First-principles data

compound & symmetry & case & functional & remark & formation energy from the elements [eV/atom] & observed \\
\hline
Cr$_{0.75}$Fe$_{0.25}$B$_{4}$ & Pnnm & randomly substituted solid solution & r²SCAN & - & -0.23 & - \\
Sr$_{0.5}$Ca$_{0.5}$V$_{3}$O$_{7}$ & Pnma & randomly substituted solid solution & r²SCAN+U & - & -2.71 & - \\
Hg$_{0.867}$Ru$_{0.133}$S & F-43m & randomly substituted solid solution & r²SCAN+rVV10 & - & -0.13 & - \\
Ba$_{3}$V$_{1.5}$P$_{0.5}$O$_{8}$ & R-3m & randomly substituted solid solution & r²SCAN & - & -3.15 & - \\
alpha-trisilicon tetranitride & - & - & r²SCAN & - & -1.28 & formation enthalpy = -828.7 kJ/mol, or -1.227 eV/atom (powder, 298.15 K, fluorine combustion calorimetry) \\
Cu$_{2}$Zn$_{0.75}$Mn$_{0.25}$SiSe$_{4}$ & Pmn2$_{1}$ & randomly substituted solid solution & r²SCAN & - & -0.49 & - \\
Pt2.25Sc0.75In & Pm-3m & random alloy & r²SCAN & The cell didn't keep the structure that is given, since its atoms moved up to 1.0 Å from their sites and it was strained by 8%, so its values are those of a distorted form & -0.73 & - \\
Ti$_{0.733}$Zr$_{0.267}$C & Fm-3m & randomly substituted solid solution & r²SCAN & - & -0.92 & - \\
Ba$_{2}$PdAl & R3m & - & r²SCAN+rVV10 & - & -0.44 & - \\
Sc$_{6}$SiTe$_{5}$ & C2/m & - & r²SCAN & - & -1.28 & - \\
calcium wolframate & I4$_{1}$/a & - & r²SCAN & - & -2.88 & formation enthalpy = -1645.2 kJ/mol (single crystal, 298 K) \\
Mo$_{2}$GaC MAX phase & P6$_{3}$/mmc & - & r²SCAN & - & -0.13 & - \\